crystal & space group & case & method & remark & result & experiment \\
\hline
Be$_{4}$Te$_{3}$O & P$\bar{4}$3m & - & PET-OMat-S (machine-learned potential) & - & Voigt–Reuss–Hill shear modulus 52.19 GPa; Young's modulus E in the Hill approximation 125.8 GPa; highest phonon frequency at q = 0 for the cell used in the calculation 533.6 cm⁻¹; mixing energy relative to BeTe and BeO in the F$\bar{4}$3m structure 383.4 meV/atom; Poisson's ratio (Voigt–Reuss–Hill average) 0.205; polycrystalline longitudinal sound velocity 5.262 km s⁻¹ & - \\
HfTi2Pt4Sb4 & I-42m & - & PBEsol & doubtful & average high-frequency dielectric constant 18.82; isotropic average of the lattice thermal conductivity tensor at 300 K 9.974 W/m·K; lattice thermal conductivity perpendicular to the c axis at 300 K 9.931 W/m·K; lattice thermal conductivity in the c direction at 300 K 10.06 W/m·K; κ$_{l}$,avg (300 K, no isotope scattering) 10.05 W/m·K; orientationally averaged refractive index in the long-wavelength limit 4.339 & - \\
L21 ScCo$_{2}$Sn & - & under biaxial strain of -1.5% in the (001) plane & LDA & - & magnetic moment per atom 0.25 Bohr magnetons per atom & unstrained ScCo2Sn (Fm-3m): saturation moment per atom = 0.255 μB (at 4.2 or 5 K) \\
KBeP & P$\bar{6}$m2 & - & HSE06 & doubtful & orientationally averaged effective hole mass (harmonic average) 0.437 m_0 & - \\
Ga$_{5}$As$_{4}$Sb & I$\bar{4}$m2 & - & r2SCAN & - & E$_{form}$ -0.39 eV/atom & - \\
Sc$_{6}$InYN$_{8}$ & R3m & - & PET-OMat-S+D3(BJ) (machine-learned potential) & - & V/N 11.8 Å³ per atom & - \\
Cu$_{2}$Ni$_{3}$Sn$_{2}$ & R$\bar{3}$m & cell parameters taken from Au$_{2}$Ni$_{3}$Sn$_{2}$ & HSE06 & - & density of states within about 0.2 eV of the Fermi energy 0.384 states/eV per atom & - \\
zinc-blende MgSe & - & - & r2SCAN & without LO-TO splitting & maximum zone-center phonon frequency (no LO-TO splitting) 272 cm⁻¹ & - \\
AgAl3 & Pmmm & - & r2SCAN & doubtful & average v$_{F}$ 11.98 10⁵ m/s & - \\
cubic Mn$_{2}$FeGa & - & biaxially strained by -3% in the (001) plane, cell otherwise fixed & PET-OMat-S (machine-learned potential) & - & energy relative to the unstrained structure 22.44 meV/atom; mean in-plane normal stress in the tension-positive convention -11.22 GPa & - \\
Cd2Hg3Te5 & R3m & - & HISS & - & calculated minimum vertical band gap 0.741 eV; orientationally averaged effective hole mass (harmonic average) 0.124 m_0 & - \\
CdZnSSe & Pmm2 & - & PBE0 & - & calculated minimum vertical band gap 2.654 eV & Cd0.5Zn0.5S0.5Se0.5 (wurtzite, P63mc): band gap = 2.45 eV (film, 300 K, optical transmission) \\
Co3Ni & Pm-3m & at 3 GPa & PBEsol & without LO-TO splitting & maximum zone-center phonon frequency (no LO-TO splitting) 268 cm⁻¹ & - \\
TiNi$_{6}$Si$_{4}$ & P$\bar{6}$m2 & - & PBEsol & - & bulk modulus 204 GPa & - \\
Ta$_{2}$NbAsN$_{2}$ & Amm2 & - & r2SCAN & - & ρ 11.97 g cm⁻³; mean nearest-neighbor separation 2.313 angstrom; a-axis length 3.000 angstrom; cell length b 9.462 angstrom; lattice constant c 5.451 angstrom; average of the 6 shortest interatomic distances from the N site 2.276 angstrom & - \\
V$_{2}$Al$_{5}$Zn & Cmmm & - & MACE-MPA-0 (machine-learned potential) & - & E$_{form}$ -0.21 eV/atom & - \\
SrCa$_{2}$Cu & P4mm & - & PET-OMat-S (machine-learned potential) & - & E$_{form}$ 0.00 eV/atom & - \\
NaGaGeSeS$_{3}$ & P1 & - & HSE06 & - & mixing energy relative to NaGaGeS$_{4}$ and NaGaGeSe$_{4}$ in the I$\bar{4}$ structure 0.666 meV/atom & - \\
Zr2TiPdSi4 & Pm & - & AM05 & - & density of states within about 0.2 eV of the Fermi energy 0.557 states/eV per atom & - \\
FeN & I4/mmm & - & MACE-MPA-0 (machine-learned potential) & - & highest phonon frequency at q = 0 for the cell used in the calculation 249.4 cm⁻¹ & - \\
BaZnOTe & P3m1 & - & r2SCAN & - & a-axis length 4.334 angstrom; lattice constant c 6.319 angstrom; ρ 5.595 g cm⁻³; mean nearest-neighbor separation 2.265 angstrom & - \\
SiSTe & R$\bar{3}$m & - & HSE06+D3(BJ) & - & lowest optical phonon frequency at Γ (imaginary shown as negative) 30.36 cm⁻¹ & - \\
tetragonal scheelite BiVO4 & I41/a & +2% biaxial strain in the (001) plane, other dimensions held & PBEsol & - & energy relative to the unstrained structure 9.846 meV/atom; mean in-plane normal stress in the tension-positive convention 5.960 GPa & - \\
CaLaPt$_{2}$Zn$_{2}$ & P$\bar{3}$m1 & - & r2SCAN & - & C$_{44}$ 21.87 GPa; Poisson's ratio (Voigt–Reuss–Hill average) 0.405; polycrystalline longitudinal sound velocity 3.214 km s⁻¹; v$_{t}$ (polycrystal) 1.282 km s⁻¹; θ$_{D}$ from elastic constants 155.7 K & - \\
TiTaCr$_{4}$ & F$\bar{4}$3m & under biaxial strain of -2% in the (110) plane & HSE06 & - & calculated band gap E$_{g}$ 0.00 eV & - \\
Ba$_{2}$HgO$_{2}$Cl$_{2}$ & C2/m & - & r2SCAN-L & - & V/N 24.7 Å³ per atom & - \\
In$_{2}$Ga$_{3}$BN$_{6}$ & Pmm2 & - & PET-MAD-S 1.6 (machine-learned potential) & without LO-TO splitting & maximum zone-center phonon frequency (no LO-TO splitting) 910 cm⁻¹ & - \\
Na$_{2}$AsF$_{5}$ & I4mm & - & SCAN+rVV10 & - & orientationally averaged effective hole mass (harmonic average) 2.683 m_0 & - \\
PdPt$_{2}$Sb$_{2}$ & R$\bar{3}$m & uniaxial strain ∥ [1$\bar{1}$00]: +1% & r2SCAN & - & average transverse strain -0.411 % & - \\
HfCuNi3Zn & R3m & - & PBEsol & without LO-TO splitting & maximum zone-center phonon frequency (no LO-TO splitting) 395 cm⁻¹ & - \\
LaPb2 & I41/amd & - & HSE06 & - & density of states within about 0.2 eV of the Fermi energy 0.430 states/eV per atom & - \\
GaAl$_{2}$PAs$_{2}$ & P3m1 & under biaxial strain of +2.4% in the (0001) plane & HSE06 & - & V/N 22.8 Å³ per atom & - \\